Within GGA-PBEsol, ordered SnS0.75Te0.25 (space group Cmmm) is found to have a volume of 25.3 Å³/atom.
hcp Cu (+1.5% biaxial strain in the (0001) plane) was studied in GFN1-xTB (tight binding), where its volume equals 14.2 Å³/atom. Experimentally, unstrained Cu (Fm-3m) has a volume of 11.81 Å³/atom (diffraction).
Within r2SCAN+D3(BJ), Sb4S3 (space group R-3m) (-1.5% biaxial strain in the (0001) plane) is found to have a volume of 26.1 Å³/atom.
Within rVV10, C6H18SSi2 (space group C2/c) (at 4 GPa) is found to have a volume of 7.9 Å³/atom. When C6H18SSi2 (C2/c) at ambient pressure is measured, the volume is 10.43 Å³/atom (100 K, diffraction).
Within r2SCAN meta-GGA, ScYSe3 (space group P21/m) is found to have a volume of 27.0 Å³/atom.
Within PET-OMat-S+D3(BJ) (machine-learned potential), Mg2SiS4 (space group P-3m1) is found to have a volume of 19.4 Å³/atom.
Within r2SCAN meta-GGA, La6Bi3PSe2 (space group C2/m) is found to have a volume of 32.4 Å³/atom.
CuS2O7 (space group P-1) was studied in SevenNet-l3i5 (machine-learned potential), where its volume equals 14.5 Å³/atom.